DFT results

Q: What does HSE06@PBE give for a (110)-oriented surface of orthorhombic tridymite (SiO2) (C222_1, orthorhombic) (4.4 Å film)?
A: The EA is 2.29 eV.
When SiO2 (amorphous) is measured, the electron affinity is 0.9 eV (298 K).

Q: What does PBE give for CsK3Ag2Bi2 (Pm, monoclinic)?
A: The mass per unit volume is 4.647 g cm⁻³, the average nearest-neighbor distance is 3.283 Å, the cell parameter a is 6.760 Å, the unit cell dimension b is 6.622 Å, the lattice constant c is 7.308 Å and the lattice angle β of the conventional cell is 105.1 deg.

Task: estimate the optB86b-vdW result for a (111)-oriented surface of YSn3 (Pm-3m, cubic) (13.3 Å film).
Answer: E_vac − EF 3.98 eV

Task: estimate the r2SCAN result for the (11-20) surface of NiPt (P-6m2) (5.4 Å film) (remark: doubtful: it includes the strain energy of another functional's geometry).
Answer: surface energy γ 2.02 J m-2

Task: estimate the PBEsol result for O substituting for C (site 3 of 3) in Ti8C5 (R-3m) (1 in 10).
Answer: cell parameter a 6.071 Å, lattice constant c 14.62 Å, avg. dopant–NN distance (6 neighbors) 2.141 Å and ΔV_atom/V_atom -0.863 %

Task: estimate the LDA result for a (10-10)-oriented surface of B35 FeGe (5.7 Å film) (remark: doubtful: it includes the strain energy of another functional's geometry).
Answer: surface energy γ 2.24 J m-2

Task: estimate the PBEsol result for a (11-20)-oriented surface of ordered Sn0.25Si0.25Ge0.5 (R3m, rhombohedral) (8.2 Å film, hydrogen-capped).
Answer: distance between the slab's top and bottom atomic planes, not counting H 6.405 Å and smallest separation between two non-hydrogen atoms 2.391 Å

Task: estimate the PBE result for ordered Sn0.125Si0.375Ge0.5 (P3m1, trigonal).
Answer: cell parameter a 4.056 Å and lattice constant c 13.40 Å

Q: What does HSE06@PBE give for a (11-20)-oriented surface of CuPt-ordered Ga0.5Al0.5As (R3m, rhombohedral) (4.0 Å film)?
A: The calculated band gap Eg is 2.38 eV.

Q: What does PBEsol give for Al6P2As3Sb (Cm, monoclinic)?
A: The calculated band gap Eg is 1.37 eV.

Q: What does PBEsol give for Hf5Zr3C2N6 (Pm, monoclinic)?
A: The atomic volume is 11.7 Å³/atom.

Q: What does PBE give for a (11-20)-oriented surface of GaAlO3 (R-3, rhombohedral) (9.9 Å film)?
A: The ionization potential is 7.05 eV.

Q: What does PBE give for a (110)-oriented surface of ScTaFeCo (P4mm, tetragonal) (6.5 Å film)?
A: The mean density of states in a window of roughly ±0.2 eV centred on EF is 0.920 states/eV per atom and the largest on-site spin moment is 0.598 μB.

Q: What does PBE+D3(BJ) give for ordered Bi2S0.5Se2.5 (C2/m, monoclinic)?
A: The atomic volume is 27.7 Å³/atom.

Task: estimate the PET-OMat-S (machine-learned potential) result for TiMoC (P3m1, trigonal).
Answer: bulk modulus B0 210 GPa

Q: What does r2SCAN+SOC give for Si5CSn4 (P1, triclinic)?
A: The atomic volume is 22.7 Å³/atom.

Q: What does PBEsol give for F_O in wurtzite ZnO (1 in 18)?
A: The cell parameter a is 3.247 Å, the lattice constant c is 5.254 Å, the avg. dopant–NN distance (4 neighbors) is 2.170 Å and the ΔV_atom/V_atom is 1.740 %.

Q: What does r2SCAN give for neutral P_i in GaAlPAs (R3m, rhombohedral) (28-atom cell, from the pure elements)?
A: The formation enthalpy is 3.20 eV.

Task: estimate the PBE result for a (001)-oriented surface of Na4SnS4 (P-42_1c, tetragonal) (3.5 Å film) (remark: doubtful: it includes the strain energy of another functional's geometry).
Answer: surface energy γ 0.36 J m-2

Q: What does HSE06@PBE give for a (11-20) thin film of YAlO3 (about 11 Å thick (on the ordered crystal's own axes))?
A: The EA is 2.11 eV.

Task: estimate the r2SCAN result for Si-I.
Answer: G_VRH 69.37 GPa, E_Hill 168.2 GPa, C11 168.9 GPa, C12 61.84 GPa, C44 82.52 GPa and polycrystalline Poisson's ratio ν (Hill average) 0.212
In the lab, it shows a shear modulus of 64 GPa (300 K), a Young's modulus of 179 GPa (single crystal, 298 K, whisker), a C11 of 165.77 GPa (diamond structure, 298 K), a C12 of 63.9 GPa (diamond, single crystal, pure), a C44 of 80.36 GPa and a Poisson's ratio of 0.28 (cubic).

Q: What does HSE06@PBE give for ordered Sn0.75Si0.25S2 (C2, monoclinic)?
A: The calculated band gap Eg is 2.61 eV.

Task: estimate the PBE+D4 result for a (100)-oriented surface of ordered GaP0.6As0.4 (I-4m2, tetragonal) (4.0 Å film).
Answer: calculated band gap Eg 1.75 eV
As measured, bulk GaP0.6As0.4 (alloy, F-43m) has a band gap of 2.1 eV (300 K).

Q: What does HSE06@PBE give for a sheet of PbSe (Cmcm) (3 layers)?
A: The calculated smallest valence-to-conduction band gap at the same k-point is 1.427 eV.
As measured, bulk PbSe (rocksalt, Fm-3m) has a smallest direct gap of 0.29 eV (300 K, direct).

Q: What does PBE+D3 give for a (001)-oriented surface of MgO (Fm-3m, cubic) (4.2 Å film)?
A: The calculated band gap Eg is 3.67 eV.
Experimentally, bulk MgO (NaCl type, Fm-3m) has a band gap of 8.0 eV.

Task: estimate the r2SCAN result for a (110)-oriented surface of alpha-Al (9.9 Å film).
Answer: E_vac − EF 4.01 eV
In experiments on the (110) surface of Al (Fm-3m), the work function is 4.06 eV (fcc, (110) face).

Task: estimate the LDA result for a (100)-oriented surface of ZnSiO3 (C2/m, monoclinic) (5.9 Å film).
Answer: surface energy γ 0.96 J m-2

Task: estimate the r2SCAN result for neutral v_N in Li2PNO2 (Cmc2_1, orthorhombic) (48-atom cell).
Answer: total magnetic moment per cell 1 μB and largest on-site spin moment 0.081 μB

Q: What does BLYP give for the (010) surface of demicheleite-(I) (BiSI) (Pnma) (8.4 Å film)?
A: The EA is 3.54 eV.
Experimentally, BiSI (Pnma) has an electron affinity of 4.3 eV (film, nanostructure, UPS ionisation energy minus optical gap).

Task: estimate the PBEsol+U result for Mn_Ga (site 2 of 2) in YGa2N3 (P3m1, trigonal) (1 in 8).
Answer: calculated maximum bandgap in the neighbourhood of the Fermi energy 0.349 eV and calculated gap between the highest occupied and lowest unoccupied levels 0.000 eV

Task: estimate the HSE06@PBE result for RbBr (Pm-3m, cubic).
Answer: calculated smallest valence-to-conduction band gap at the same k-point 5.799 eV
As measured, RbBr (rock salt, Fm-3m) has a band gap of 7.2 eV (mostly low-temperature values).

Task: estimate the SevenNet-0 (machine-learned potential) result for C_N (site 4 of 4) in Ga2AlN2P (P3m1, trigonal) (1 in 12).
Answer: substitutional energy 1.27 eV